Calculated properties

Ti4PN2S in P-6m2 / DFT (r2SCAN) / cell volume per atom: 12.1 Å³/atom
rock-salt lead(II) selenide in Fm-3m, no. 225, P = 4 GPa / rVV10 / cell volume per atom: 28.5 Å³/atom; vs lab value: PbSe (Fm-3m) at ambient pressure: volume 28.67 Å³/atom (298 K, diffraction)
Cs2MgH4 in I4/mmm, no. 139 / DFT (r2SCAN) / cell volume per atom: 19.5 Å³/atom; vs lab value: Cs2MgH4 (Pnma): volume 23.59 Å³/atom (diffraction)
K5AgO2S in P4/mmm, no. 123 / DFT (r2SCAN) / cell volume per atom: 27.6 Å³/atom
Na3Ag3Sb2 in R-3m, no. 166 / DFT (r2SCAN) / cell volume per atom: 25.9 Å³/atom
SrMgRh2Ge2 in P-3m1, no. 164 / hybrid DFT (HSE06) / cell volume per atom: 19.4 Å³/atom
ZrCoNiZn in F-43m, no. 216, uniaxial strain ∥ [111]: -0.5% / DFT (r2SCAN) / cell volume per atom: 13.6 Å³/atom
In2AlBAs4 in Amm2, at 4 GPa / r2SCAN+D3(BJ) / cell volume per atom: 21.6 Å³/atom
Lu4PAsBiSb in P2/m, no. 10 / DFT (r2SCAN) / cell volume per atom: 25.1 Å³/atom
SrLi2SiTe4 in I-42m, no. 121, +2.4% biaxial strain parallel to (001) / DFT (PBEsol) / cell volume per atom: 29.6 Å³/atom
ScTiPt2 in Pmma, no. 51 / hybrid DFT (HSE06) / cell volume per atom: 16.6 Å³/atom
TiAuZn4 in P6/mmm, no. 191 / rMS-RPBEl / cell volume per atom: 15.2 Å³/atom
Ti3WRu2 in P4/mmm, no. 123 / BLYP / cell volume per atom: 15.7 Å³/atom
MgAg2SnTe4 in I-4, no. 82 / HISS+SOC / cell volume per atom: 33.5 Å³/atom
NaAuAl2Se4 in I-4, no. 82 / PET-MAD-S 1.6 (machine-learned potential) / cell volume per atom: 25.2 Å³/atom
beta-beryllia / r2SCAN+D3(BJ)-ATM / cell volume per atom: 7.1 Å³/atom; vs lab value: volume 6.97 Å³/atom (diffraction)
Ag2Al2Se3S in C2, no. 5 / rMS-RPBEl / cell volume per atom: 24.2 Å³/atom
PbSiGe6 in I-4, no. 82, +1% biaxial strain parallel to (001) / PET-OMAD-S (machine-learned potential) / cell volume per atom: 24.5 Å³/atom
Cu3AgCl4 in I-42m, no. 121, +1.6% biaxial strain parallel to (001) / hybrid DFT (HSE06) / cell volume per atom: 22.0 Å³/atom
TlNbO3 (thallium niobate) in R3m, no. 160 / WC / cell volume per atom: 13.5 Å³/atom
CaP4 in P21/c, no. 14 / PET-MAD-S 1.6 (machine-learned potential) / cell volume per atom: 23.2 Å³/atom
Ga4P2AsSb in P3m1, no. 156 / DFT (r2SCAN) / cell volume per atom: 22.9 Å³/atom
TiV2Sb in Ama2 / PET-OMat-S (machine-learned potential) / cell volume per atom: 15.9 Å³/atom
Ba2Cu3AgO4 in C2/m, no. 12 / DFT (PBEsol) / cell volume per atom: 16.5 Å³/atom